How well do first-principles methods describe TlHg5Cl11 (C2/m)?

Volume
- calculated, r2SCAN+rVV10: 26.68 Å³/atom
- calculated, GGA-PBE: 32.63 Å³/atom
- experiment: 27.67 Å³/atom (diffraction)